DFT results

Calculations on Ge2SeTe in R3m with r2SCAN+rVV10 yield a lowest zone-center optical phonon frequency (negative if imaginary) of 52.48 cm^-1.
With LDA (VWN), we obtain for L12 ZrRh3 in Pm-3m (+3.6% biaxial strain in the (111) plane) a calculated energy band gap of 0.0 eV.
With HSE12, we obtain for cubic CaLaPdCu in F-43m a calculated energy band gap of 0.0 eV.
Calculations on β-Si3N4 (+0.5% (0001) biaxial strain) with DFT-LDA yield a strain energy of 0.901 meV atom⁻¹ and a ⟨σ∥⟩ (tension positive) of 2.806 GPa.
Calculations on monoclinic Mg2ZrTiO6 in C2/m with r²SCAN yield an enthalpy of formation of -3.2 eV per atom.
Calculations on rhombohedral In5Ga2P5As2 in R3m (-0.75% (0001) biaxial strain) with HSE yield a lowest zone-center optical phonon frequency (negative if imaginary) of 31.65 cm^-1.
Calculations on orthorhombic CoTeI in Pmmn (under 2 GPa) with optB88-vdW yield a calculated energy band gap of 0.0 eV.
Calculations on tetragonal ScRh2Pt in P4/mmm with PBEsol+SOC yield a DOS within ~0.2 eV of EF of 0.872 states/eV per atom.
Calculations on Na2Pd3O4 in Immm (+2% uniaxial strain along [001]) with MACE-MPA-0 (machine-learned potential) yield a volume of 13 Å^3/atom.
With HSE, we obtain for hexagonal Cu3P in P6322 a lowest zone-center optical phonon frequency (negative if imaginary) of -91.35 cm^-1.
With LAK, we obtain for YNiCdSi2 in I-4m2 an enthalpy of formation of -0.4 eV per atom.
Calculations on trigonal In3NPSb in P3m1 with DFT-LDA yield an enthalpy of formation of 0.1 eV per atom.
Experiment gives unstrained Ta2O5 (Pmmm) a volume of 12.73 Å³/atom (diffraction). Calculations on orthorhombic Ta2O5 in Pmmn (uniaxial [001] strain of -2%) with r²SCAN yield a volume of 14 Å^3/atom.
In experiments on unstrained PdSe2 (Pbca), the band gap is 0.4 eV (thermal gap). With LDA (VWN), we obtain for monoclinic PdSe2 in P21/c (-1% (001) biaxial strain) a calculated energy band gap of 0.0 eV.
Calculations on orthorhombic GeSi2 in Imma (-2% (001) biaxial strain) with GGA-PBEsol yield a volume of 20 Å^3/atom.
With r²SCAN, we obtain for monoclinic Mg2TaN3 in C2/m an average bond length from Ta to its 6 closest atoms of 2.105 Å.